PET-OMat-S (machine-learned potential) predicts that Fe5In2Si [Fmmm] (remark: not the ground state) has a formation energy of 0.0 eV per atom.
DFT (PBEsol) gives GaGeP [P3m1] a volume of 21 Å³ per atom.
DFT (PBEsol) predicts that Pb2ZrO6 [P-3m1] (remark: doubtful) has a computed band gap of 0.1 eV.
BLYP+D3(BJ) gives CdGe2O5 [P-1] a computed smallest direct gap of 1.801 eV.
HSE06 hybrid DFT predicts that Pt₂Cr [Immm] (lattice parameters set to NbPt₂ values) has a magnetic moment of 1.1 μB per atom.
DFT (PBEsol) gives CaMn2NbO6 [P1] a magnetic moment of 0.1 μB per atom.
r2SCAN meta-GGA gives Pd₈Hf [I4/mmm] a lattice constant a of 8.361 Å, a lattice constant c of 3.947 Å, a density of 12.40 g/cm³, a mean distance to the nearest neighbour of 2.775 Å, a shortest distance from Pd to its first shell of neighbours of 2.774 Å and a longest distance from Pd to its first shell of neighbours of 2.812 Å.
r2SCAN meta-GGA gives Cu₃IrTa₄ [Pmmm] (uniaxial strain ∥ [010]: +0.75%) a computed band gap of 0.0 eV.
SCAN+rVV10 predicts that SnAu [P6/mmm] (remark: doubtful: it includes the strain energy of another functional's geometry) has a formation energy of 0.1 eV per atom. In experiments on SnAu (P63/mmc), the formation enthalpy is -30.5 kJ/mol (at 273 K, by metal solution calorimetry).
HSE06 hybrid DFT gives Sr2TaNO3 [Immm] (at 2 GPa) a volume of 14 Å³ per atom.
DFT (PBEsol) gives Nb₂VCr₂N₅ [P1] (remark: doubtful) a formation energy of -0.9 eV per atom.
r2SCAN meta-GGA predicts that Ga₃AlMg₄Ba₄ [I4mm] (uniaxial strain ∥ [110]: +0.75%) has a computed band gap of 0.0 eV.
DFT (PBEsol) gives RuNb₅ [Cmmm] ([001]–[100] shear strain: +4.5%) a density of states within about 0.2 eV of the Fermi level of 0.756 states/eV per atom, an energy relative to the unstrained cell of 5.747 meV/atom and a shear stress of 2.388 GPa.
HISS predicts that Mo3Te4 [R-3] (+2% uniaxial strain along [0001], other dimensions held) has a computed band gap of 0.0 eV. When unstrained Mo3Te4 (hR15, R-3) is measured, the band gap is 0 eV (a metal, no gap).
mBEEF predicts that AgCr₂S₄ [Fd-3m] (ferromagnetic alignment) has a magnetic moment of 0.7 μB per atom.
rev-vdW-DF2 predicts that Rh2In2Sn [P-3m1] has a density of states within about 0.2 eV of the Fermi level of 0.461 states/eV per atom.